[r²SCAN+D3(BJ)] Hf3TiSSe7 [P3m1], neutral Ti-on-Hf antisite (site 2 of 3), 36-atom cell, from the pure elements: energy of formation = 0.82 eV
[WC] Ti-Nb compound Ti3Nb2 [I4/mmm, tetragonal], (001) surface plane, 7.3 Å thin film: near-Fermi-level density of states (DOS, window half-width ≈ 0.2 eV) = 2.098 states/eV per atom
[rVV10] hafnium tin platinum selenide HfSnPtSe6 [R3, rhombohedral], freestanding sheet, 3 monolayers: theoretical minimum direct band gap = 0.816 eV
[DFT-PBEsol] cubic perovskite NbKO3: B0 = 190 GPa; vs measured: NbKO3 (Amm2): bulk modulus = 142 GPa (high-pressure X-ray diffraction)
[DFT-PBEsol] rubidium scandium thallium chloride RbScTl2Cl6 [R3, rhombohedral], Zn dopant on a Tl site (site 1 of 2), with 12.5% zinc: total spin magnetic moment of the cell = 0.997 Bohr magnetons, highest spin magnetic moment among all atomic sites = 0.238 Bohr magnetons
[PET-OMAD-S (machine-learned potential)] Au-Sn-Bi compound Au4Sn2Bi3 [C2/m, monoclinic], (100) surface plane, 11.8 Å thin film: specific surface energy = 0.34 J/m2
[DFT-PBEsol] antiperovskite SnBa3O [Pm-3m, cubic]: isotropic aggregate VP = 3.704 km s⁻¹, S-wave velocity of the polycrystalline material = 2.215 km s⁻¹, θD from the mean sound velocity = 230.4 K
[DFT-PBEsol] zirconium titanium vanadium nitride Zr2TiVN4 [R3m, rhombohedral], Ni dopant on a vanadium site, 1-in-4 replacement (remark: doubtful: the cells may differ in a second way, such as a distortion that only some of them made, so their differences needn't come from the stated change): near-Fermi-level density of states (DOS, window half-width ≈ 0.4 eV) = 0.435 states/eV per atom
[r²SCAN+SOC] NbHf3CN2 [Imm2, orthorhombic], (010) surface plane, 4.5 Å thin film (remark: doubtful: it includes the strain energy of another functional's geometry): specific surface energy = 1.64 J/m2
[DFT (LDA)] TiAl12 [Im-3], (001) surface, 7.6 Å film: work function = 4.31 eV
[BEEF-vdW] palladium copper selenide Pd5CuSe8 [I-4m2, tetragonal], neutral Cu on the Pd site (6-fold site), relative to the pure elements, supercell of 28 atoms (remark: doubtful: it includes the strain energy of another functional's geometry): energy of formation = 0.52 eV
[OFR2] cobalt palladium silicide CoPd3Si4 [Pm, monoclinic], Al dopant on a Co site, 1-in-4 replacement (remark: doubtful: it includes the strain energy of another functional's geometry): substitutional energy = 1.89 eV
[DFT-PBEsol] kesterite ZnCu2GeS4 [I-4, tetragonal], Se dopant on a Cu site (site 2 of 2), 1-in-8 replacement (remark: doubtful): total spin magnetic moment of the cell = 0.377 Bohr magnetons, highest spin magnetic moment among all atomic sites = 0.077 Bohr magnetons
[DFT-r2SCAN] Sn5SSe4 [C2/m, monoclinic], (100) surface plane, 12.1 Å thin film (remark: doubtful: the cells may differ in a second way, such as a distortion that only some of them made, so their differences needn't come from the stated change): valence band maximum below the vacuum level = 4.93 eV
[DFT-r2SCAN] scandium bismuth telluride Sc4BiTe3 [I4/mmm, tetragonal]: near-Fermi-level density of states (DOS, window half-width ≈ 0.4 eV) = 0.718 states/eV per atom
[DFT-r2SCAN] tin zinc chromium selenide SnZnCrSe4 [Imma, orthorhombic], Pb dopant on a Sn site, 1-in-4 replacement: a = 7.770 angstrom, unit cell dimension b = 7.739 angstrom, c-axis lattice parameter = 10.97 angstrom, avg. dopant–NN distance (6 neighbors) = 2.913 angstrom, volume change per atom = 1.117 %
[HISS] Pd-Ni-Sn compound PdNi2Sn [P4/mmm, tetragonal], Cd dopant on a Pd site, 1-in-8 replacement (remark: doubtful: the average over energy may be far from the value at the Fermi level itself, and can even change the other way): near-Fermi-level density of states (DOS, window half-width ≈ 0.4 eV) = 0.238 states/eV per atom
[DFT-HSE06] Y-Zn-Ga compound YZn2Ga, film with its surfaces parallel to the (10-10) planes, with a thickness of about 7 Å, orientation given in the ordered crystal's own axes: work function = 2.90 eV
[SOGGA11] Pb4O7Br [Imm2, orthorhombic], small pair separation (remark: doubtful: it includes the strain energy of another functional's geometry): defect pairing energy (negative when pairing is favourable) = 0.095 eV
[r²SCAN+rVV10] magnesium gallium aluminum oxide MgGaAlO4 [Cm, monoclinic], Pb dopant on an Al site (6-fold site), 1-in-8 replacement: total spin magnetic moment of the cell = 1 Bohr magnetons, highest spin magnetic moment among all atomic sites = 0.188 Bohr magnetons
[r²SCAN+D3(BJ)-ATM] tantalum iridium aluminum antimonide Ta2Ir2AlSb [I-42d, tetragonal] (remark: doubtful): average electron effective mass = 0.29 m₀
[HISS] barium cobalt oxide BaCoO3 [Cmcm, orthorhombic], (100) surface plane, 8.5 Å thin film: valence band maximum below the vacuum level = 6.99 eV
[DFT-PBEsol] AlIn4P4Sb [Cm, monoclinic], (11-20) surface plane, 4.2 Å thin film: valence band maximum below the vacuum level = 5.39 eV
[WC] Mo4TaCN4 [P3m1, trigonal], neutral N vacancy (site 3 of 4), 40 atoms/cell: near-Fermi-level density of states (DOS, window half-width ≈ 0.4 eV) = 0.375 states/eV per atom